Formula  Space group  Case  Method  Remark  Calculated band-gap energy [eV]  lab value
ScInSe₂  R3m  -  SG4  -  0.00  -
ordered CsSn₀.₅Ge₀.₅I₃  R3m  m/n superlattice, m = 2, n = 2  HSE06@PBE  doubtful: the k-mesh, or the interpolation on it, may be too coarse  0.56  CsSn0.5Ge0.5I3 (alloy, R3m): band gap = 1.5 eV (film, optical absorption)
MnFe₃  P4/mmm  -  BLYP  -  0.00  -
Ti₂Ru₃BiSb  R3m  m/n superlattice, m = 1, n = 1  BLYP  -  0.32  -
BaCuSeF  P4/nmm  -  HSE  -  2.53  band gap = 3.0 eV (298 K, bulk sample, undoped)
Cu2C2N2SeS  P3m1  1 + 1 superlattice  HSE  -  3.05  -
ordered Ga₀.₅In₀.₅P₀.₂₅As₀.₇₅  Pmm2  -  vdW-DF-C09  -  0.00  -
ordered Ba₀.₅Sr₀.₅TiO₃  Pmm2  m/n superlattice, m = 1, n = 1  DFT-LDA  -  1.90  Ba0.5Sr0.5TiO3 (alloy, Pm-3m): optical gap = 3.96 eV (film)